Computed values

At the r2SCAN+U level, F₅OV₃ (C2/m) (for T = 600 K) shows a force from third-order IFCs as % of that from second-order IFCs at classical thermal displacements of 27, a percentage contribution of four-phonon processes to the scattering of heat-carrying phonons of 16 and a percentage contribution of tunneling to thermal conductivity of 18.

According to HSE06+SOC, holes in SrZnSbF (P4/nmm) has a Seebeck coefficient S at T = 600 K and doping concentration 1e+18 cm⁻³ of 51 μV K⁻¹, a Seebeck coefficient S at T = 600 K and doping concentration 1e+19 cm⁻³ of 340 μV K⁻¹, a Seebeck coefficient S at T = 600 K and doping concentration 1e+20 cm⁻³ of 191 μV K⁻¹ and a Seebeck coefficient S at T = 600 K and doping concentration 1e+21 cm⁻³ of 75 μV K⁻¹.

According to r2SCAN, tetragonal C₂Y (I4/mmm) has a mean atomic volume of 13.9 Å³/atom. As measured, it has a volume of 13.95 Å³/atom (diffraction).

According to r2SCAN+rVV10, Ag₂Al₂Se₃Te (C2) has a pressure dependence ∂ν_i/∂P of the highest-frequency vibration of 7.2 cm-1/GPa, a mode Grüneisen parameter of the highest-frequency phonon of 1.15, a smallest Gruneisen parameter of phonon modes at 50 cm-1 and above of 0.0 and a B_0 of 58 GPa.

At the r2SCAN level, CaAg2O4 (I41/a) shows a specific heat c_v at 298 K of 0.431 J g⁻¹ K⁻¹.

At the HSE06+SOC level, conduction-band electrons in HgMgP₄Sn₂ (I4̄) shows a peak relaxation-time-normalized power factor at 300 K with S at least 100 μV K⁻¹ in absolute value of 1.3 ×10¹⁰ W/(m K² s) and a peak relaxation-time-normalized power factor at 600 K with S at least 100 μV K⁻¹ in absolute value of 3.5 ×10¹⁰ W/(m K² s).

According to r2SCAN, CaO₄Sr₃ (Cmmm) (for T = 300 K) has a frequency at which the normalised accumulated lattice thermal conductivity reaches 50% of 61 cm⁻¹ and a frequency at which the normalised accumulated lattice thermal conductivity reaches 90% of 158 cm⁻¹.

According to r2SCAN+rVV10, Se₃Zr (P2₁/m) (remark: without LO-TO splitting) has an ω_max(Γ) of 302 cm⁻¹. Experiment gives it a highest zone-centre phonon of 302 cm⁻¹ (monoclinic quasi-1D Se3Zr, 300 K, Raman scattering).